Simulation summary

At the DFT-r2SCAN level, Li2Fe(SO4)2 (P21/c) shows a D_calc of 2.86 g/cm³, an energy above the convex hull of competing phases of 13 meV per atom and an E_coh per atom of 4.58 eV per atom.

At the DFT-r2SCAN level, Cs₂PtSn (Cmcm) (spin-restricted) shows a volume of 44.4 Å^3/atom.

At the PBE+U level, BaCoF₄ (I4₁/a) shows a total magnetic moment per atom of 0.00 Bohr magnetons per atom.

According to DFT-r2SCAN, RhSiP (Pmn2₁) has a volume of 15.0 Å^3/atom.

At the DFT-r2SCAN level, Co₃RhS₈ (R3̄) shows a total magnetic moment per atom of 0.33 Bohr magnetons per atom.

At the DFT-r2SCAN level, Ba₄Ir₅Cd (C2/m) shows a ΔHf of -0.22 eV per atom.

According to r2SCAN+rVV10, FeZrI3Cl3 (R3) has a ΔHf of -1.25 eV per atom.

At the r2SCAN with spin-orbit coupling level, Na₆Pt₃H₁₀ (Fmmm) shows a r²SCAN spin-splitting energy ΔE at the VBM of 0.000 meV, an αR (VBM, r2SCAN) of 0.00 eV Å, a conduction-band-edge spin splitting calculated with r²SCAN of 0.000 meV, a Rashba parameter at the conduction band minimum (r2SCAN) of 0.00 eV Å and a valley splitting Δv of the valence band edge at the r²SCAN level of 0.000 meV.

According to DFT-r2SCAN, K2(AsF6)F (Cmcm) has a computed Eg of 4.43 eV.

At the DFT-HSE06 level, Li3Bi-type Na₃N shows a computed Eg^dir of 0.69 eV.

According to DFT-r2SCAN, Ba₂AcTaO₆ (I4/m) has a volume of 16.8 Å^3/atom.

At the DFT-HSE06 level, KNaAg₂(CO₃)₂ (Cm) shows a computed Eg^dir of 2.97 eV.

At the DFT-r2SCAN level, BaCaMg (I4mm) shows a volume of 42.3 Å^3/atom.

At the vdW-DF-cx level, Ca₃S₂Br₂ (I4/mmm) shows a volume of 27.1 Å^3/atom.

According to r2SCAN+rVV10, WMoO5Cl2 (P-1) has a shear modulus G of 25 GPa and a Young's modulus of 61 GPa.

At the DFT-PBE level, Ba₅In₄Te₄S₇ (Imm2) shows a total magnetic moment per atom of 0.00 Bohr magnetons per atom.

At the DFT-r2SCAN level, Fe₂MnSb (Fm3̄m) shows a largest atomic magnetic moment of 3.35 μ_B and a μ_0M_s of 1.71 T.

At the DD-r2SCANH with spin-orbit coupling level, Sr₂BiScO₆ (Fm3̄m) shows a smallest vertical gap relative to the band gap Eg, both from DD-r2SCANH of 0.07 eV.

At the DFT-r2SCAN level, Li₂ClF (P4/mmm) shows a D_calc of 2.21 g/cm³ and an E_coh per atom of 3.76 eV per atom.

According to DFT-PBE, ThCrSi (P4/nmm) has a total magnetic moment per atom of 0.00 Bohr magnetons per atom.

At the DFT-r2SCAN level, GdFeSi (P4/nmm) shows a ΔHf of -0.52 eV per atom.

At the the learned potential PET-MAD level, α-NaAlO₂ shows a MLIP energy of the lowest competing structure found relative to the crystal (both relaxed with the same MLIP) of -28 meV per atom.

According to DFT-HSE06, CuSbSe₂ (P3̄m1) has a computed Eg^dir of 0.57 eV.

According to DFT-r2SCAN, LiLaC₄ (P4/mmm) has a ΔHf of 0.27 eV per atom.

At the r2SCAN+rVV10 level, Ir₃Sb₂Te₄ (P2₁/c) shows a total magnetic moment per atom of 0.00 Bohr magnetons per atom.

According to HSEsol, beta-Cu2HgI4 (I-42m) has a volume of 32.1 Å^3/atom. In the lab, it shows a volume of 32.45 Å³/atom (diffraction).

At the r2SCAN0 level, KH₂PO₃S (Cm) shows a computed Eg^dir of 7.15 eV, a D_calc of 2.22 g/cm³ and an energy above the convex hull of competing phases of -19 meV per atom.

At the DFT-r2SCAN level, BaSn2 (P-3m1) shows a total magnetic moment per atom of 0.00 Bohr magnetons per atom.

According to DFT-r2SCAN, ThIr₂Al₂ (P4/nmm) has a total magnetic moment per atom of 0.00 Bohr magnetons per atom.

According to DFT-HSE06, 2H-CuAlO₂ has a computed Eg^dir of 3.94 eV.

At the optB86b-vdW level, IrSBr (Pmmn) shows a volume of 22.1 Å^3/atom.

At the r2SCAN+rVV10 level, LiPbBr₃ (Cmcm) shows a total magnetic moment per atom of 0.00 Bohr magnetons per atom.